Calculated properties

crystal & space group & case & theory & remark & E$_{vac}$ − E$_{VBM}$ [eV] & experimental value \\
\hline
scacchite (MnCl2) & R-3m & sheet, 3 layers & rev-vdW-DF2 & not the ground state & 6.41 & - \\
orthorhombic magnesium zinc selenide (MgZn$_{2}$Se$_{3}$) & #44 & (010) surface, 12.2 Å thick film & HSE06@PBE & - & 6.70 & - \\
Ga2Al3P5 & Cm & (010) surface, 3.9 Å film & DFT-LDA & - & 6.07 & - \\
tetragonal sodium mercury oxide (Na$_{2}$HgO$_{2}$) & #139 & (110) surface, 4.9 Å thick film & GGA-PBE & - & 4.73 & - \\
monoclinic ordered Hf$_{0.5}$Zr$_{0.5}$Se$_{2}$ & #11 & two-dimensional crystal, thickness 1 layer & HSE06@PBE & - & 5.92 & - \\
trigonal ordered GaSe$_{0.5}$S$_{0.5}$ & #156 & two-dimensional crystal, thickness 1 layer & HSE06@PBE & doubtful & 6.44 & - \\
trigonal copper gallium aluminum oxide (Cu$_{2}$GaAlO$_{4}$) & #164 & (10$\bar{1}$0) surface, 12.6 Å thick film & GGA-PBEsol & - & 5.03 & - \\
beta-Ga2O3 & C2/m & (100) surface, 6.0 Å film & r2SCAN meta-GGA & - & 7.36 & - \\
orthorhombic Ga$_{3}$AsP$_{2}$ & #36 & (100) surface, 17.5 Å thick film & GGA-PBEsol & - & 5.11 & - \\
orthorhombic TiSiO$_{4}$ (titanium orthosilicate) & #65 & (010) surface, 6.2 Å thick film & GGA-PBE & - & 7.81 & - \\
orthorhombic InBAsP & #31 & (100) surface, 7.4 Å thick film & GGA-PBEsol & - & 5.23 & - \\
chalcopyrite copper indium diselenide & - & (110) surface, 4.1 Å thick film & GGA-PBEsol & - & 5.32 & CuInSe2 (I-42d): ionisation energy = 5.65 eV (single crystal, (011) face, photoelectron spectroscopy) \\
hexagonal La$_{2}$SSe$_{2}$ & #187 & (11$\bar{2}$0) surface, 9.3 Å thick film & GGA-PBEsol & - & 3.76 & - \\
rhombohedral ZnCd$_{3}$S$_{2}$Se$_{2}$ & #160 & (11$\bar{2}$0) surface, 8.2 Å thick film & PBE+D3 & - & 5.91 & - \\
wurtzite cadmium oxide & - & (11$\bar{2}$0) surface, 7.3 Å thick film & HSE03 & - & 6.68 & - \\
rutile GeO2 & P42/mnm & (001) surface, 5.8 Å film & HSE06@PBE & - & 9.57 & - \\
orthorhombic Ti$_{3}$HfN$_{4}$Cl$_{4}$ & #35 & two-dimensional crystal, 2-layer slab & DFT-LDA & doubtful & 6.59 & - \\
Sc4InN5 & Immm & (010) surface, 9.0 Å film & HSE06 hybrid DFT & - & 4.41 & - \\
TaIrTe$_{4}$ (tantalum iridium telluride) & - & two-dimensional crystal & optB88-vdW & - & 4.54 & - \\
tetragonal ZnBaAsF & #129 & (100) surface, 6.3 Å thick film & DFT-LDA & - & 3.69 & - \\
AlAs (aluminum arsenide) & - & (110)-cut slab, ≈14 Å thick, As → Sb substitution at the outermost As sites & GGA-PBE & - & 4.53 & - \\
rhombohedral ordered Sn$_{0.5}$Ge$_{0.25}$Si$_{0.25}$ & #160 & (11$\bar{2}$0) surface, 4.3 Å film with H-terminated surfaces & GGA-PBE & - & 4.91 & - \\
rhombohedral GeBi$_{2}$S$_{2}$Te$_{2}$ & #160 & two-dimensional crystal, thickness 1 layer & HSE06 hybrid DFT & doubtful: the step to a band edge, which was taken from another method's bands, may not hold here & 5.41 & - \\
Bi2O2BrCl & Imma & sheet, 2 layers & r²SCAN+D3(BJ) & - & 7.50 & - \\
PbSe (lead selenide) & - & (001)-cut slab, ≈9 Å thick, Pb → Sn substitution at the outermost Pb sites & SCAN & - & 4.32 & - \\
o-hafnium oxide & #29 & (100) surface, 5.2 Å thick film & GGA-PBEsol & doubtful: the cells may differ in a second way, such as a distortion that only some of them made, so their differences needn't come from the stated change & 7.42 & - \\
CuSi2P3 & P3m1 & (11-20) surface, 3.8 Å film & DFT-LDA & - & 5.34 & - \\
tetragonal titanium tin oxide (TiSnO$_{4}$) & #119 & (100) surface, 3.8 Å thick film & GGA-PBE & - & 7.63 & - \\
reidite (zirconium silicate) & - & (001) surface, 10.5 Å thick film & GGA-PBEsol & - & 7.42 & - \\
CaGeN2 & I-42d & (110) surface, 3.8 Å film & PBEsol+D3(BJ) & - & 4.40 & - \\
galena (PbS) & Fm-3m & (110) surface, 4.3 Å film & GGA-PBE & - & 4.83 & PbS (Fm-3m): ionisation energy = 5 eV (photoemission threshold) \\
tetragonal SnMg$_{2}$SiN$_{4}$ & #82 & (100) surface, 11.8 Å thick film & PBE+D3 & - & 4.98 & - \\